Simulation summary

Formula & Symmetry & System & experimental value & Theory & Remark & Highest Γ-point phonon frequency [cm^-1] \\
\hline
tetragonal CaRuCuSi$_{2}$ (calcium ruthenium copper silicide) & I-4m2 & - & - & DFT (PBEsol) & without LO-TO splitting & 396 \\
tetragonal CsAgPo & P4/nmm & +3% (001) biaxial strain & - & DFT (PBEsol) & without LO-TO splitting & 86 \\
orthorhombic Mo-Ni compound MoNi$_{5}$ & Cmmm & at 8 GPa & - & HSE06 hybrid DFT & without LO-TO splitting & 294 \\
TiW3 & Immm & - & - & HSE06 hybrid DFT & without LO-TO splitting & 307 \\
rhombohedral Mg-Zn-In compound Mg$_{4}$Zn$_{2}$In & R-3m & - & - & DFT (PBEsol) & without LO-TO splitting & 245 \\
tetragonal Sr-Hg-Mg compound SrHg$_{2}$Mg$_{2}$ & I4/mmm & - & - & HSE12s & without LO-TO splitting & 229 \\
monoclinic Li$_{2}$CdSiSe$_{2}$STe & Cm & - & - & r2SCAN meta-GGA & without LO-TO splitting & 491 \\
rhombohedral Hg$_{7}$Se$_{6}$Te & R3m & - & - & Stillinger-Weber (force field) & without LO-TO splitting & 214 \\
LaWO4 & Cmmm & on the lattice of ScWO4 & - & r2SCAN meta-GGA & without LO-TO splitting & 1087 \\
trigonal MgSc$_{2}$GeO$_{6}$ & P-3m1 & +1.6% (0001) biaxial strain & - & GAM & without LO-TO splitting & 721 \\
tetragonal GaBP$_{2}$ & P-4m2 & - & - & PET-OMAD-S (machine-learned potential) & without LO-TO splitting & 662 \\
zinc-blende SiGe & - & [110] axis strained uniaxially by +2.25% & Si0.5Ge0.5 (diamond-type random alloy, Fd-3m): highest zone-centre phonon 490 cm⁻¹ (film, 300 K, Raman scattering) & Tersoff (force field) & without LO-TO splitting & 444 \\
laitakarite (Bi$_{4}$Se$_{3}$) & - & +1% (0001) biaxial strain & - & r²SCAN+D3(BJ) & without LO-TO splitting & 164 \\
trigonal CaMn$_{2}$O$_{8}$ (calcium manganese oxide) & P-3m1 & - & - & optB88-vdW & without LO-TO splitting & 981 \\
tetragonal AlHfTaO$_{6}$ (aluminum hafnium tantalum oxide) & P4$_{2}$nm & - & - & DFT (PBEsol) & without LO-TO splitting & 833 \\
tetragonal Ta-Ru compound Ta$_{2}$Ru & P4/mmm & - & - & HSE06 hybrid DFT & without LO-TO splitting & 211 \\
AgIn2S3I & Cm & - & - & DFT-LDA & without LO-TO splitting & 325 \\
MgLu2SnO6 & R-3 & on the lattice of MgLa2SnO6 & - & DFT (PBEsol) & without LO-TO splitting & 614 \\
trigonal TaPt$_{2}$SSe$_{5}$ & P3m1 & +0.8% (0001) biaxial strain & - & rVV10 & without LO-TO splitting & 298 \\
CsKGaInCl6 & R3 & - & - & DFT (PBEsol) & without LO-TO splitting & 254 \\
tetragonal KAcPb$_{2}$Se$_{4}$ (potassium actinium lead selenide) & I4/mmm & - & - & DFT (PBEsol) & without LO-TO splitting & 191 \\
hexagonal Au-Sn compound AuSn & P-6m2 & - & - & r2SCAN meta-GGA & without LO-TO splitting & 112 \\
tetragonal VAsO$_{5}$ & P4/nmm & lattice fixed to that of VPO$_{5}$ & - & HSE06+D3 & without LO-TO splitting & 1130 \\
orthorhombic Li-Ag-Cu compound Li$_{5}$AgCu$_{4}$ & Cmmm & - & - & DFT (PBEsol) & without LO-TO splitting & 449 \\
triclinic CsNbOBrCl$_{3}$ & P1 & - & - & r2SCAN meta-GGA & without LO-TO splitting & 786 \\
tetragonal V-Ga-Pb compound V$_{4}$GaPb & P4/mmm & - & - & r2SCAN meta-GGA & without LO-TO splitting & 341 \\
hexagonal Ba-Ni compound BaNi & P6$_{3}$/mmc & - & - & DFT (PBEsol) & without LO-TO splitting & 270 \\
tetragonal CsNaHgS$_{2}$ (cesium sodium mercury sulfide) & I-4m2 & - & - & PET-OMat-S (machine-learned potential) & without LO-TO splitting & 257 \\
CuZn2AlS4 & I-4 & - & - & PET-OMAD-S (machine-learned potential) & without LO-TO splitting & 434 \\
Ti2NbSn & Fm-3m & - & - & PET-OMat-S (machine-learned potential) & without LO-TO splitting & 244 \\
YRhTe & F-43m & - & - & PET-MAD-S 1.6 (machine-learned potential) & without LO-TO splitting & 179 \\
NiAs-type IrSn & P63/mmc & at 3 GPa & - & r2SCAN meta-GGA & without LO-TO splitting & 179 \\